Computed values

Q: What does DFT (r2SCAN) give for tetragonal Ag2HgSiTe4 (space group I-42m, No. 121)?
A: The volume is 32 Å³ per atom.

Q: What does PET-MAD-S 1.6 (machine-learned potential) give for trigonal ordered In0.5Ga0.5P0.5Sb0.5 (space group P3m1, No. 156) (under biaxial strain of -1% in the (0001) plane)?
A: The volume is 27 Å³ per atom.

Task: estimate the DFT-PBE result for rhombohedral ordered In0.5Al0.5Sb (space group R3m, No. 160).
Answer: volume 33 Å³ per atom

Q: What does DFT-PBEsol give for tetragonal ordered In0.5Sc0.5N (space group P-4m2, No. 115)?
A: The volume is 15 Å³ per atom.

Task: estimate the PBE+D3(BJ) result for Ga4TeSe3 (space group P3m1) (-2.4% uniaxial strain along [11-20]).
Answer: volume 26 Å³ per atom

Q: What does SevenNet-l3i5 (machine-learned potential) give for tetragonal CaZnMnO4 (space group I4mm, No. 107)?
A: The volume is 11 Å³ per atom.

Q: What does PET-MAD-S 1.6 (machine-learned potential) give for orthorhombic Ti3Nb2N5 (space group Immm, No. 71)?
A: The volume is 10 Å³ per atom.

Q: What does PET-MAD-S 1.6 (machine-learned potential) give for orthorhombic Ni2Si (space group Pnma, No. 62)?
A: The volume is 11 Å³ per atom.
As measured, it has a volume of 10.92 Å³/atom (diffraction).

Task: estimate the DFT-PBEsol result for monoclinic Ga4Al2PAs5 (space group Cm, No. 8) (under biaxial strain of +3% in the (100) plane).
Answer: volume 23 Å³ per atom

Task: estimate the DFT-PBE result for cubic TiNiSi (space group F-43m, No. 216) (uniaxial strain ∥ [111]: +1.6%).
Answer: volume 15 Å³ per atom
In experiments on unstrained TiNiSi (Pnma), the volume is 13.19 Å³/atom (diffraction).

Q: What does DFT (r2SCAN) give for trigonal MgCd5Te6 (space group P3m1, No. 156)?
A: The volume is 35 Å³ per atom.

Task: estimate the DFT-PBE result for hexagonal TiSiC2 (space group P6_3mc, No. 186) (uniaxial strain ∥ [1-100]: -1.5%).
Answer: volume 12 Å³ per atom

Task: estimate the DFT-PBE result for trigonal ordered Sc0.5Ga0.5N (space group P3m1, No. 156).
Answer: volume 13 Å³ per atom

Task: estimate the GFN1-xTB (tight binding) result for monoclinic Ga6N5P (space group Cm, No. 8) (under biaxial strain of +1.5% in the (001) plane).
Answer: volume 15 Å³ per atom

Q: What does DFT-PBE give for Ta2O5 (space group Cmmm)?
A: The volume is 14 Å³ per atom.
As measured, Ta2O5 (Pmmm) has a volume of 12.73 Å³/atom (diffraction).

Q: What does PBE+rVV10L give for tetragonal Li2MnCoP2 (space group P-4m2, No. 115) (under biaxial strain of +0.5% in the (001) plane)?
A: The volume is 13 Å³ per atom.

Task: estimate the PBE+D3 result for AlGaF6 (space group R-3).
Answer: volume 11 Å³ per atom

Task: estimate the PET-OMat-S (machine-learned potential) result for trigonal ordered Cd0.5Zn0.5S0.75Se0.25 (space group P3m1, No. 156) (uniaxial strain ∥ [1-100]: +1.2%).
Answer: volume 24 Å³ per atom

Q: What does DFT-PBE give for rhombohedral ordered CsBa1.5Sr1.5 (space group R3m, No. 160) (uniaxial strain ∥ [0001]: -2%)?
A: The volume is 66 Å³ per atom.

Task: estimate the MACE-MPA-0+D3(BJ) (machine-learned potential) result for monoclinic LuGa3O6 (space group Cm, No. 8).
Answer: volume 12 Å³ per atom

Task: estimate the DFT-PBEsol result for CdMg2ZnS3Se (space group Cm).
Answer: volume 23 Å³ per atom

Q: What does PET-MAD-S 1.6+D3(BJ) (machine-learned potential) give for rhombohedral Sb2Te3 (space group R-3m, No. 166) (under biaxial strain of +2% in the (0001) plane)?
A: The volume is 33 Å³ per atom.
Experimentally, unstrained Sb2Te3 (R-3m) has a volume of 31.97 Å³/atom (302 K, diffraction).

Q: What does CHGNet 0.3.0+D3(BJ) (machine-learned potential) give for monoclinic ordered ZnS0.25Se0.375Te0.375 (space group Pm, No. 6) (under biaxial strain of -3% in the (001) plane)?
A: The volume is 23 Å³ per atom.

Task: estimate the SevenNet-l3i5 (machine-learned potential) result for hexagonal LiNa2CuSe2 (space group P-6m2, No. 187) (under biaxial strain of +0.5% in the (0001) plane).
Answer: volume 20 Å³ per atom

Q: What does SevenNet-0 (machine-learned potential) give for FeO (space group Fm-3m) (-1% biaxial strain in the (001) plane)?
A: The volume is 11 Å³ per atom.
In the lab, unstrained FeO (Fm-3m) shows a volume of 10.12 Å³/atom (298 K, diffraction).

Task: estimate the DFT-PBEsol result for orthorhombic Cs2TiCl4Br2 (space group Imm2, No. 44).
Answer: volume 31 Å³ per atom

Q: What does DFT-PBE give for monoclinic MoCrC2S2 (space group P2/m, No. 10)?
A: The volume is 14 Å³ per atom.

Q: What does DFT-PBEsol give for h-MgO (space group P6_3/mmc, No. 194) (pressurized to 16 GPa)?
A: The volume is 10 Å³ per atom.
In experiments on MgO (Fm-3m) at ambient pressure, the volume is 9.34 Å³/atom (diffraction).

Task: estimate the PET-OMat-S (machine-learned potential) result for orthorhombic ordered Sn0.5Ge0.5HfO4 (space group Cmm2, No. 35) (pressurized to 6 GPa).
Answer: volume 12 Å³ per atom

Q: What does DFT-PBE give for orthorhombic GeScInTe4 (space group F222, No. 22)?
A: The volume is 31 Å³ per atom.

Task: estimate the r2SCAN+D3(BJ) result for Pt5SSe6Te3 (space group P3m1) (-1% biaxial strain in the (0001) plane).
Answer: volume 22 Å³ per atom

Q: What does vdW-DF-cx give for wurtzite CdTe (space group P6_3mc, No. 186) (pressurized to 0.5 GPa)?
A: The volume is 34 Å³ per atom.
In experiments on CdTe (F-43m) at ambient pressure, the volume is 34.01 Å³/atom (diffraction).